Computed values

compound, space group, case, experiment, method, remark, result
ZrO₂, "P4₂/nmc, tetragonal", "(100)-oriented surface, film thickness 7.2 Å", -, HSE06@PBE, -, ionisation energy 7.07 eV
HgZnSSe, P3m1, "(11-20) surface, 8.0 Å film", -, rSCAN, -, E_vac − E_CBM 4.27 eV
ZrNb₃C₄, "R-3m, rhombohedral", "neutral B interstitial, 32 atoms per supercell", -, revTPSS, -, average DOS within approximately ±0.4 eV of the Fermi level 0.319 states/eV per atom
half-Heusler MnPtSb, -, "Zn on the Pt site, 25% Zn doping", -, DFT-PBE, -, average DOS within approximately ±0.4 eV of the Fermi level 0.319 states/eV per atom; spin polarisation of the electronic states near the Fermi level 14.93 %; total magnetic moment per cell 17.77 μ_B; largest on-site spin moment 3.980 μ_B
MgSn₂PbO₄, "I4mm, tetragonal", -, -, SevenNet-l3i5+D3(BJ) (machine-learned potential), -, C44 10.45 GPa; highest Gamma-point phonon wavenumber of the calculated cell 520.3 cm^-1; Hill-averaged Poisson ratio 0.299
TlInP2, R3m, "(11-20) surface, 10.7 Å film", -, DFT-PBE, -, average distance from each atom to its closest neighbor 2.580 angstrom; film thickness t from the outermost nuclear positions 9.099 angstrom; shortest interatomic distance d_min 2.544 angstrom
rhombohedral CrCl3, R-3, -, "ordered moment = 2.86 μB (single crystal, for Cr, 5.5 K, single-crystal neutron diffraction)", PBE+D2, -, largest on-site spin moment 2.660 μ_B
HfZrS2Te2, Pm, "sheet, 2 layers", -, PBE+D3(BJ), -, average distance from each atom to its closest neighbor 2.648 angstrom; thickness between the outermost atoms 9.514 angstrom; avg. interlayer spacing 6.259 angstrom
InAlN₂, "I-42d, tetragonal", "(110)-oriented surface, film thickness 5.0 Å", -, rev-vdW-DF2, doubtful: it includes the strain energy of another functional's geometry, surface energy γ 2.03 J/m²
LiF, Fm-3m, "(110) surface, 15.6 Å film", -, DFT-PBEsol, -, average distance from each atom to its closest neighbor 1.956 angstrom; film thickness t from the outermost nuclear positions 14.09 angstrom; shortest interatomic distance d_min 1.874 angstrom
zinc-blende ZnSe, F-43m, "(110) surface, 11.9 Å film", "surface energy = 0.6 J/m² ((110) face, fracture energy, fracture experiments)", DFT-PBE, doubtful: it includes the strain energy of another functional's geometry, surface energy γ 0.31 J/m²
InGaS₃, "R3c, rhombohedral", -, -, SCAN, doubtful: it includes the strain energy of another functional's geometry, formation enthalpy -0.68 eV/atom